Computed values

Crystal	Case	observed	Theory	Mean atomic volume [Å³ per atom]
24R-silicon carbide	-	volume 10.37 Å³/atom (24-layer polytype, diffraction)	MEAM (force field)	10.4
rutile titanium dioxide	ε_biax = -1.2% in the (100) plane	unstrained TiO2 (P42/mnm): volume 10.38 Å³/atom (diffraction)	Buckingham (force field)	10.0